Simulation summary

Compound  Symmetry  System  Method  Remark  Calculated direct band gap [eV]  expt.
Cd5S2Se2Te  Cm  (010) surface, 6.4 Å film  hybrid DFT (HSE06)  -  2.434  -
Al5P2AsSb2(100) surface  No. 44  d_slab = 4.1 Å  PBEsol+D3  -  1.943  -
Sn2Ge3SeTe4(11-20) surface  No. 160  d_slab = 4.3 Å  DFT (PBEsol)  -  0.755  -
MgZrN2  No. 141  -  hybrid DFT (HSE06)  -  1.606  -
YSc4AlN6(100) surface  No. 12  d_slab = 9.5 Å  HISS  doubtful: the cell's symmetry or starting geometry may have kept it from a lower structure  2.166  -
Hg3S2Se  P3m1  (11-20) surface, 8.4 Å film  hybrid DFT (HSE06)  doubtful: the cells may differ in a second way, such as a distortion that only some of them made, so their differences needn't come from the stated change  1.442  -
Cd4SnS5(100) surface  No. 139  d_slab = 7.7 Å  hybrid DFT (HSE06)  -  1.195  -
ZrCuGaSe3  No. 63  -  hybrid DFT (HSE06)  -  0.988  -
La2PdNiSb2(11-20) surface  No. 187  d_slab = 6.7 Å  DFT (r2SCAN)  -  0.343  -
MgZnO2  I41/amd  (001) surface, 10.6 Å film  HSEsol  -  4.398  MgZnO2 (alloy, P63mc): band gap 4.5 eV (film)
CsScS2  P63/mmc  (11-20) surface, 5.7 Å film  DFT (PBEsol)  -  1.433  -
Ga3Al2P2Sb3(010) surface  No. 8  d_slab = 8.3 Å  hybrid DFT (HSE06)  -  1.627  -
GeSi2(110) surface  No. 141  5.5 Å slab, dangling bonds saturated with H  HISS  doubtful: the cells may differ in a second way, such as a distortion that only some of them made, so their differences needn't come from the stated change  2.953  -
Cs2SeCl6  Fm-3m  (110) surface, 7.3 Å film  DFT (PBEsol)  -  3.018  -
Na5InO4(010) surface  No. 59  d_slab = 15.2 Å  HISS  -  3.393  -
kaolinite (H4Al2Si2O9)  -  2D slab, layer count 1  PBEsol+D3(BJ)  doubtful  5.612  -
Na4InBr5(001) surface  No. 87  d_slab = 12.2 Å  HISS+SOC  -  4.340  -
SrI2  R-3m  sheet, 3 layers  HISS  -  5.562  -
LaAuAsH(11-20) surface  No. 156  d_slab = 6.5 Å  hybrid DFT (HSE06)  -  1.386  -
AgOF(010) surface  No. 12  d_slab = 4.8 Å  hybrid DFT (HSE06)  -  0.894  -
RbK4CuSb2  R-3m  (11-20) surface, 11.8 Å film  HSEsol  -  0.825  -
BaMgF4(010) surface  No. 63  d_slab = 14.4 Å  r2SCAN+SOC  -  7.705  bulk BaMgF4 (Cmc21): optical gap 9.5 eV (absorption onset from transmission and excitation spectra)
Al2Se3  Imm2  -  hybrid DFT (HSE06)  -  2.509  Al2Se3 (defect wurtzite, P63mc): band gap 3.1 eV (300 K)
CuPt-ordered In2PAs(11-20) surface  No. 160  d_slab = 4.2 Å  WC  -  1.996  -